First-principles data

Compound; Space group; Case; Method; Result
tetragonal O₅SiSr₃; P4/ncc, No. 130; -; an estimate of Ce³⁺'s light (PBEsol ΔSCF and a learned potential's force constants, scaled to measurement); est. Ce(III) 5d-to-4f transition energy in emission 2.69 eV
LaTaN2; R-3m; (10-14) surface; r2SCAN; E_surf 1.1 J m-2
RaPb2TeSe2; P-3m1; (01-11) surface; r2SCAN; E_surf 0.3 J m-2
orthorhombic AlCu₂(010) slab; Cmcm, No. 63; slab: large; r2SCAN; chlorine adsorption energy calculated with the r²SCAN functional -1.14 eV